Computed values

trigonal cesium zirconium fluoride (Cs2ZrF6) (#164), (10-10) facet, 16.1 Å film
functional: HSE06@PBE
calculated electronic band gap: 8.49 eV

orthorhombic cadmium tin oxide (Cd2SnO4) (#55), (010) facet, 14.9 Å film
functional: HSE06@PBE
calculated electronic band gap: 1.90 eV

1T-SnSSe, freestanding sheet, 2 layers
functional: HSE06@PBE
calculated electronic band gap: 1.46 eV
measured: SnSSe (alloy, P-3m1): band gap 1.59 eV (nanostructure, diffuse reflectance)

tetragonal yttrium nickel phosphide (YNi2P2) (#139)
functional: PBEsol
calculated electronic band gap: 0.00 eV

trigonal calcium beryllium arsenide (CaBe2As2) (#164), (11-20) facet, 5.7 Å film
functional: HSE06
calculated electronic band gap: 1.33 eV

orthorhombic mercury zinc oxide (HgZnO2) (#65)
functional: PBE+D4
calculated electronic band gap: 0.00 eV

trigonal SiGe5C6 (#157), (10-10) facet, 14.3 Å film
functional: HSE06
calculated electronic band gap: 0.70 eV

TaNO (C2/m), (100) surface, 18.7 Å film
functional: PBEsol
calculated electronic band gap: 2.19 eV
measured: bulk TaNO (C2/m): optical gap 2.15 eV (roughly, at an unstated temperature)

tetragonal intermetallic Pd5Au3 (#139)
functional: WC
calculated electronic band gap: 0.00 eV

monoclinic GaAlO3, (100) facet, 11.8 Å film
functional: HSE06@PBE
calculated electronic band gap: 4.74 eV
measured: GaAlO3 (alloy, R-3c): band gap 6.45 eV (film, XPS energy-loss onset)

monoclinic HfSnSe2Te2 (#6)
functional: LDA
calculated electronic band gap: 0.00 eV

zinc-blende SiGe (F-43m), (110) surface, 6.0 Å film, hydrogen-capped
functional: WC
calculated electronic band gap: 1.48 eV
measured: Si0.5Ge0.5 (alloy, amorphous): optical gap 1.43 eV (film, hydrogenated a-Si,Ge:H, about 50 at.% Ge, magnetron sputtered, Tauc plot)

beta-Si3N4 (#176), (0001) facet, 7.3 Å film
functional: r²SCAN
calculated electronic band gap: 2.23 eV
measured: bulk Si3N4 (amorphous): band gap 5.0 eV (298 K)

CdI2-type MgI2
functional: rev-vdW-DF2
calculated electronic band gap: 3.44 eV

rhombohedral LiYNCl (#160), (11-20) facet, 3.5 Å film
functional: HSE06@PBE
calculated electronic band gap: 2.81 eV

Hg4ZnS5 (R3m), (11-20) surface, 6.2 Å film
functional: r2SCAN+D3(BJ)
calculated electronic band gap: 1.33 eV

RuNbO4 (Cmmm)
functional: WC
calculated electronic band gap: 0.00 eV

rhombohedral InAlPAs (#160)
functional: PBE
calculated electronic band gap: 1.27 eV

monoclinic hafnium tin selenide (HfSnSe4) (#10), freestanding sheet, 3 layers
functional: revPBE
calculated electronic band gap: 0.00 eV

triclinic HfZrBr2Cl6 (#1)
functional: PBE0
calculated electronic band gap: 5.15 eV

rhombohedral Hf2CO (#166), (10-10) facet, 3.8 Å film
functional: PBE
calculated electronic band gap: 0.00 eV

monoclinic magnesium zinc oxide (MgZn3O4) (#6)
functional: r²SCAN
calculated electronic band gap: 1.79 eV
measured: Mg0.25Zn0.75O (alloy, wurtzite, P63mc): band gap 3.8 eV (film, 300 K, optical absorption)

cubic CaTiO3
functional: PBE
calculated electronic band gap: 1.83 eV
measured: CaTiO3 (Pnma): band gap 3.62 eV

2H-SnS2 (#164), freestanding sheet, 4 layers
functional: revPBE+D3(BJ)
calculated electronic band gap: 1.11 eV
measured: SnS2 (P-3m1): band gap 2.27 eV (monolayer)

potassium aluminum fluoride (KAlF4), (100) thin film, about 7 Å thick (on the ordered crystal's own axes), with Cl for the outermost F
functional: PBE
calculated electronic band gap: 5.11 eV

GaS (R-3m), sheet, 1 layer
functional: HSE06@PBE
calculated electronic band gap: 3.45 eV
measured: GaS (3-layer polytype, R-3m): band gap 2.55 eV (film, room-temperature photoluminescence)

trigonal hafnium zirconium tin selenide (HfZrSnSe6) (#149), freestanding sheet, 2 layers
functional: PBE
remark: doubtful: so small a gap may close between the k-points
calculated electronic band gap: 0.02 eV

tetragonal intermetallic TiNbRu2 (#123), (110) facet, 8.7 Å film
functional: PBEsol
calculated electronic band gap: 0.00 eV

rhombohedral magnesium cadmium telluride (MgCdTe2) (#160), (11-20) facet, 6.9 Å film
functional: HSE06@PBE
calculated electronic band gap: 2.59 eV

α-Ga2O3
functional: PBEsol
calculated electronic band gap: 2.33 eV
measured: band gap 5.1 eV (α, corundum)

chalcopyrite CuInTe2, (110) facet, 4.4 Å film
functional: LDA
calculated electronic band gap: 0.92 eV
measured: bulk CuInTe2 (I-42d): band gap 1.06 eV

TiSe (Pnma), (001) surface, 12.5 Å film
functional: PBE
calculated electronic band gap: 0.00 eV